We ran vdW-DF on CdHgBr₄ (P4̄m2) and found that its enthalpy of formation is -0.93 eV atom⁻¹.

When Sr₂ScNbO₆ (Amm2) is calculated with DFT-PBE, the enthalpy of formation is -3.08 eV atom⁻¹.

When TeSnO₄ (Cmmm) is calculated with DFT-PBE (remark: doubtful: it includes the strain energy of another functional's geometry), the enthalpy of formation is -1.18 eV atom⁻¹.

We ran DFT (LDA) on GaSbCl (P-3m1) (remark: doubtful: it includes the strain energy of another functional's geometry) and found that its enthalpy of formation is -0.24 eV atom⁻¹.

When Na2CuGe2O6 (P21/c) is calculated with DFT-PBEsol (remark: doubtful: it includes the strain energy of another functional's geometry), the enthalpy of formation is -1.53 eV atom⁻¹.

When Co6Ge4C (P63/mmc) is calculated with DFT-PBE, the enthalpy of formation is -0.16 eV atom⁻¹.

When CdZnS₂ (R3m) is calculated with DFT-PBEsol, the enthalpy of formation is -0.70 eV atom⁻¹.

We ran PET-OMat-S (machine-learned potential) on YSbGa4Al2N8 (I-4m2) and found that its enthalpy of formation is -0.54 eV atom⁻¹.

When Hg2Ge (I41/amd) is calculated with DFT-r2SCAN (remark: doubtful: it includes the strain energy of another functional's geometry), the enthalpy of formation is 0.55 eV atom⁻¹.

We ran DFT-r2SCAN on Ta₂Nb₃C₅ (C2/m) and found that its enthalpy of formation is -0.72 eV atom⁻¹.

We ran DFT (LDA) on In₄AlPSb₄ (P4mm) and found that its enthalpy of formation is 0.11 eV atom⁻¹.

Measurements on GeTe (R3m) find a formation enthalpy of -7.8 kcal/mol (298 K). When germanium(II) telluride (F4̄3m) is calculated with DFT (LDA) (remark: doubtful: it includes the strain energy of another functional's geometry), the enthalpy of formation is 0.28 eV atom⁻¹.

We ran DFT (LDA) on Pb₂Si₃C₃Sn₂ (R3m) (remark: doubtful: it includes the strain energy of another functional's geometry) and found that its enthalpy of formation is 0.39 eV atom⁻¹.

When NiAl₅ (C2/m) is calculated with DFT-PBE, the enthalpy of formation is -0.15 eV atom⁻¹.

When MoCrS₄ (P6̄m2) is calculated with r2SCAN+rVV10, the enthalpy of formation is -0.90 eV atom⁻¹.

We ran MACE-MPA-0 (machine-learned potential) on Nb₃C₂ (P6₃/mmc) and found that its enthalpy of formation is -0.38 eV atom⁻¹.

We ran DFT (LDA) on In₂GaPAs₂ (Imm2) and found that its enthalpy of formation is -0.24 eV atom⁻¹.

We ran MACE-MPA-0 (machine-learned potential) on Sb₄O₅S₅ (P1̄) and found that its enthalpy of formation is -0.51 eV atom⁻¹.

Experiment gives YAlO3 (perovskite, Pnma) a formation enthalpy of -3.7589 eV/atom (298 K). We ran MACE-MPA-0+D3(BJ) (machine-learned potential) on yttrium monoaluminate (R32) and found that its enthalpy of formation is -3.33 eV atom⁻¹.

We ran DFT-r2SCAN on Mg₂HfTiO₆ (P4/mmm) (remark: doubtful: it includes the strain energy of another functional's geometry) and found that its enthalpy of formation is -2.82 eV atom⁻¹.

When TaMnCoAl (F4̄3m) is calculated with WC, the enthalpy of formation is -0.40 eV atom⁻¹.

We ran MS2 on ZrWTaC3 (P3m1) (remark: doubtful: it includes the strain energy of another functional's geometry) and found that its enthalpy of formation is -0.45 eV atom⁻¹.

In the lab, YTaO4 (M' monoclinic, P2/c) shows a formation enthalpy of -2067 kJ/mol (powder, 298 K, oxide melt solution calorimetry with literature oxide enthalpies). We ran MACE-MPA-0+D3(BJ) (machine-learned potential) on YTaO4 (P-4m2) and found that its enthalpy of formation is -3.27 eV atom⁻¹.

We ran DFT-r2SCAN on Ge₂Si₃C₃Sn₂ (P3m1) (remark: doubtful: it includes the strain energy of another functional's geometry) and found that its enthalpy of formation is 0.35 eV atom⁻¹.